Calculated properties

With r2SCAN, we obtain for LaLuS3 (space group Cmcm) an atomic volume of 23.6 Å³ per atom.

With r2SCAN+rVV10, we obtain for NiCrTe2 (space group P2_1/c) an atomic volume of 22.2 Å³ per atom.

Calculations on PtCu15Zn4 (space group P4/mmm) with r2SCAN yield an atomic volume of 12.0 Å³ per atom.

Calculations on Y4Mg7Si6 (space group C2/m) with r2SCAN yield an atomic volume of 21.3 Å³ per atom.

With r2SCAN, we obtain for CaCu3Zn2 (space group P6/mmm) an atomic volume of 15.6 Å³ per atom.

Calculations on ScIrZnGa (space group F-43m) with r2SCAN yield an atomic volume of 15.1 Å³ per atom.

Calculations on Cs2NaCrI6 (space group P-3m1) with r2SCAN+U+rVV10 yield an atomic volume of 40.6 Å³ per atom.

Calculations on Hf3CoN (space group Cmcm) with r2SCAN yield an atomic volume of 15.5 Å³ per atom.

Calculations on Na2HgZnF8 (space group P-1) with r2SCAN yield an atomic volume of 13.9 Å³ per atom.

With r2SCAN, we obtain for Nd2Si2O7 (space group P2_1/c) an atomic volume of 12.4 Å³ per atom. Experiment gives Nd2Si2O7 (P212121) a volume of 13.84 Å³/atom (diffraction).

Calculations on La2Ir3Ga5 (space group Ibam) with r2SCAN yield an atomic volume of 18.9 Å³ per atom.

Calculations on Nd(HCO2)3 (space group R3m) with r2SCAN yield an atomic volume of 10.2 Å³ per atom. In the lab, it shows a volume of 10.12 Å³/atom (296 K, diffraction).